When BiPSe4 (Cmcm) is calculated with r2SCAN, the formation energy is -0.1 eV atom⁻¹.

When ZnSnO<sub>2</sub> (P4/nmm, #129) is calculated with PBE+D3 (remark: doubtful: it includes the strain energy of another functional's geometry), the formation energy is -1.2 eV atom⁻¹.

We ran LAK on Ta3TiC4 (C2/m) (remark: doubtful: it includes the strain energy of another functional's geometry) and found that its formation energy is -0.8 eV atom⁻¹.

We ran LAK on a freestanding sheet of BiSbSeTe<sub>2</sub> and found that its formation energy is -0.2 eV atom⁻¹.

When Ba1 Hf2 O6 Sr1 (Amm2, no. 38) is calculated with MACE-MPA-0 (machine-learned potential), the formation energy is -3.5 eV atom⁻¹.

When HfPtS2Se2 (P2/m) is calculated with rVV10, the formation energy is -0.9 eV atom⁻¹.

We ran PET-MAD-S 1.6 (machine-learned potential) on Ga<sub>2</sub>BSb<sub>3</sub> (P3m1, #156) and found that its formation energy is 0.1 eV atom⁻¹.

When Fe<sub>2</sub>Ni (P-3m1, #164) is calculated with r2SCAN (remark: doubtful: it includes the strain energy of another functional's geometry), the formation energy is 0.0 eV atom⁻¹.

When RbBiO<sub>2</sub> (C2/c, #15) is calculated with PBE, the formation energy is -1.3 eV atom⁻¹.

We ran PET-OMat-S (machine-learned potential) on RbCuScN<sub>2</sub> (P-4m2, #115) and found that its formation energy is -0.4 eV atom⁻¹.

When FeCo<sub>2</sub>Sn<sub>3</sub> (Cmmm, #65) is calculated with PBEsol, the formation energy is -0.1 eV atom⁻¹.

We ran MACE-MPA-0 (machine-learned potential) on CoRh (P-6m2, #187) and found that its formation energy is 0.1 eV atom⁻¹.

When Pb<sub>2</sub>CdV<sub>2</sub>O<sub>8</sub> (P2<sub>1</sub>/m, #11) is calculated with PBE+U, the formation energy is -2.0 eV atom⁻¹.

We ran MACE-MPA-0 (machine-learned potential) on SrBaTi<sub>2</sub>O<sub>6</sub> (Amm2, #38) and found that its formation energy is -3.3 eV atom⁻¹.

When MnCoP (P-62m) is calculated with PBE, the formation energy is -0.6 eV atom⁻¹.

When GdFeGe<sub>2</sub>O<sub>7</sub> (Cmme, #67) is calculated with PBE+U, the formation energy is -2.4 eV atom⁻¹.

When Li<sub>3</sub>Ru<sub>3</sub>PdO<sub>8</sub> (R-3m, #166) is calculated with LDA (remark: doubtful: it includes the strain energy of another functional's geometry), the formation energy is -1.4 eV atom⁻¹.

When HfSiO<sub>4</sub> (Pmn2<sub>1</sub>, #31) is calculated with PBEsol, the formation energy is -3.1 eV atom⁻¹. In the lab, HfSiO4 (I41/amd) shows a formation enthalpy of -3.542 eV/atom (powder, 298 K, drop solution calorimetry).

When Mo3WS8 (Imm2) is calculated with PBE+D3(BJ), the formation energy is -1.0 eV atom⁻¹.

We ran PBE+D3(BJ) on Pt<sub>4</sub>S<sub>3</sub>Se<sub>3</sub>Te<sub>2</sub> (Pm, #6) and found that its formation energy is -0.4 eV atom⁻¹.

When Ga<sub>2</sub>AlAs<sub>3</sub> (Cm, #8) is calculated with PBEsol, the formation energy is -0.4 eV atom⁻¹.

When Mg<sub>2</sub>CdZnO<sub>4</sub> (P4/mmm, #123) is calculated with AM05, the formation energy is -1.9 eV atom⁻¹.

We ran PW91 on ordered PbS<sub>0.5</sub>Se<sub>0.5</sub> (R-3m, #166) and found that its formation energy is -0.6 eV atom⁻¹.

When Al8 As10 Ga1 In1 (Cm, no. 8) is calculated with r²SCAN+rVV10 (remark: doubtful: it includes the strain energy of another functional's geometry), the formation energy is -0.5 eV atom⁻¹.